Computed values

Calculations on Ga₂Sr (P6/mmm) with DFT (r2SCAN) yield an E_f of -0.60 eV per atom.
Calculations on NpRb₃O₄ (P2/c) with DFT (r2SCAN) yield an E_f of -2.40 eV per atom.
With DFT (r2SCAN), we obtain for K3CrRh2Se6 (C2/m) an E_f of -0.94 eV per atom.
With r2SCAN+U, we obtain for MnCoLi₃O₅ (C2/m) an E_f of -1.98 eV per atom.
With DFT (r2SCAN), we obtain for Pt₇HfGe₂ (I4/mmm) an E_f of -0.74 eV per atom.
With r2SCAN+U+rVV10, we obtain for PuInMnCl₆ (P3̄1c) an E_f of -1.78 eV per atom.
Calculations on Zn₃AuPd₂ (P4/mmm) with DFT (r2SCAN) yield an E_f of -0.46 eV per atom.
With DFT (r2SCAN), we obtain for Pt₃Gd (Pm3̄m) an E_f of -1.00 eV per atom.
Calculations on BaZn₂As₂O₈ (R3̄) with DFT (r2SCAN) yield an E_f of -1.88 eV per atom.
Calculations on MnSe (Amm2) with DFT (r2SCAN) yield an E_f of -0.83 eV per atom. Measurements on MnSe (Fm-3m) find a formation enthalpy of -156.5 kJ/mol, or -0.8109 eV/atom (powder, 298 K, Knudsen effusion at 1414-1628 K).
With DFT (r2SCAN), we obtain for Ga₁₆Fe₃Sc₄ (P4/mmm) an E_f of -0.39 eV per atom.
With r2SCAN+rVV10, we obtain for IrSrRbCl₆ (P312) an E_f of -1.76 eV per atom.
Calculations on RhLiNa₂H₄ (Cmcm) with DFT (r2SCAN) yield an E_f of -0.37 eV per atom.
With DFT (r2SCAN), we obtain for ZnAuPd₂ (I4/mmm) an E_f of -0.36 eV per atom.
With DFT (r2SCAN), we obtain for Zr2CoPt (Pmc21) an E_f of -0.69 eV per atom.
Calculations on C₂₁H₁₇NO (Pc) with r2SCAN+rVV10 yield an E_f of -0.05 eV per atom.
With r2SCAN+rVV10, we obtain for Sn₂MgTe₃ (Fddd) an E_f of -0.49 eV per atom.
With DFT (r2SCAN), we obtain for IrFe₂W (P4/mmm) an E_f of -0.02 eV per atom.
With DFT (r2SCAN), we obtain for HfTiNbPd (P4mm) an E_f of -0.33 eV per atom.
Calculations on FeTe (Cmme) with r2SCAN+rVV10 yield an E_f of -0.10 eV per atom.
Calculations on Ag4BiF8 (R-3m) with DFT (r2SCAN) yield an E_f of -1.51 eV per atom.
Calculations on CrF₄ (I4₁md) with r2SCAN+U yield an E_f of -2.60 eV per atom. As measured, CrF4 (phase not stated) has a formation enthalpy of -286.5 kcal/mol (298 K).
With r2SCAN+rVV10, we obtain for C₈H₃NOS₂ (P2₁/c) an E_f of 0.02 eV per atom.
With DFT (r2SCAN), we obtain for Ni₁₄MnTa (P4/mmm) an E_f of -0.09 eV per atom.